First-principles data

With PBEsol, we obtain for a Sb_Sn center (site 2 of 2) in ordered Sn₀.₇₅Ge₀.₂₅O₂ (Cmmm) (1 in 6) (remark: doubtful) an energy of substitution of 1.3 eV.
With PBE, we obtain for In₃Al₃P₃Sb₂As(101̄0) (P31m) (18.9 Å film) a calculated E_gap of 0.4 eV.
With PBE, we obtain for OsRuB₄(110) (Pmm2) (4.9 Å film) (remark: doubtful: it includes the strain energy of another functional's geometry) a surface energy per unit area of 2.1 J/m^2.
Calculations on Ti₂Ag(001) (I4/mmm) (11.9 Å film) with PBE yield a surface energy per unit area of 2.8 J/m^2.
Calculations on quartz-type germanium(IV) oxide(0001) (9.6 Å film) with PBE yield a calculated E_gap of 3.3 eV. Measurements on bulk GeO2 (hexagonal, quartz type, P3121) find a band gap of 6.6 eV.
With r²SCAN, we obtain for NaAlGe(100) (P4/nmm) (10.5 Å film) (remark: doubtful: it includes the strain energy of another functional's geometry) a surface energy per unit area of 0.7 J/m^2.
Calculations on a (101̄0)-oriented film of RuAl₂ (about 15 Å thick ({211} on the underlying cubic axes)) with PBE (remark: doubtful) yield a density of states within about 0.2 eV of the Fermi energy of 0.584 states/eV per atom.
With PBE+D3, we obtain for Mg₃Sn₂SiN₆ (P31m) a ΔH_mix relative to MgSnN₂ (P3m1) and MgSiN₂ (P3m1) of -35.09 meV per atom.
With PBEsol, we obtain for Na₂CeYSe₄(010) (C2/m) (4.2 Å film) a largest single-site spin moment (m_max) of 0.971 μB.
With PBEsol, we obtain for CdCoO₂(101̄0) (R3̄m) (4.4 Å film) a magnetization M of 0.6 μB per atom.
With PBE, we obtain for a neutral Li interstitial in PbGe7 (Pmm2) (32-atom cell) a density of states within about 0.4 eV of the Fermi energy of 0.145 states/eV per atom.
With PET-OMat-S (machine-learned potential), we obtain for gamma-MoC (P-6m2) an atomic volume of 10 A^3/atom.
Calculations on MnP-type IrSi (Pnma) with PBE (remark: doubtful: it includes the strain energy of another functional's geometry) yield an E_form of -0.7 eV atom⁻¹. When it is measured, the formation enthalpy is -127.6 kJ/mol (powder, high-temperature mixing calorimetry).
With PBEsol, we obtain for the (101) face of FeGe₂ (iron digermanide) (I4/mcm) (5.6 Å film) (remark: not the ground state) a density of states within about 0.2 eV of the Fermi energy of 0.711 states/eV per atom, a spin polarisation near the Fermi level of -33.16 % and a largest single-site spin moment (m_max) of 1.498 μB.
Calculations on MnNiTe₂(112̄0) (R3̄m) (7.6 Å film) with PBEsol yield a magnetization M of 0.9 μB per atom.
Calculations on GaAl₂As₃(010) (Imm2) (12.1 Å film) with PBE yield an ionization energy of 5.1 eV.
Calculations on SrAgSeF(100) (P4/nmm) (4.2 Å film) with PBE yield a conduction band minimum below the vacuum level of 3.4 eV.
With PET-OMAD-S (machine-learned potential), we obtain for ordered Sn₀.₈₇₅Ge₀.₁₂₅ (P4̄3m) an atomic volume of 33 A^3/atom.
Calculations on Mo₂Pt₃Pd(110) (Pmm2) (9.0 Å film) with PBEsol yield a workfunction of 5.3 eV.
Calculations on Hf₂TiN₃ (C2/m) with PBE yield a cell parameter a of 10.46 Å, a lattice constant b of 3.158 Å and a unit cell dimension c of 8.905 Å.
Calculations on Sc₄AlCu₃ (Im3̄m) with PBE yield an E_form of -0.3 eV atom⁻¹.
With PBEsol, we obtain for the (101̄0) face of Mn₂P (dimanganese phosphide) (P6̄2m) (10.4 Å film) a mean nearest-neighbour distance of 2.282 Å, a distance between the top and bottom atomic planes of the slab of 8.982 Å and a smallest interatomic separation of 2.225 Å.
With r²SCAN, we obtain for a La_Sr center in SrPd₂Ge₂ (I4/mmm) (1 in 5) a density of states within about 0.4 eV of the Fermi energy of 0.529 states/eV per atom.
With SCAN, we obtain for a neutral Oᵢ center in Rb₂SbCl₆ (Fm3̄m) (36-atom cell) (remark: doubtful: the average over energy may be far from the value at the Fermi level itself, and can even change the other way) a density of states within about 0.4 eV of the Fermi energy of 0.161 states/eV per atom.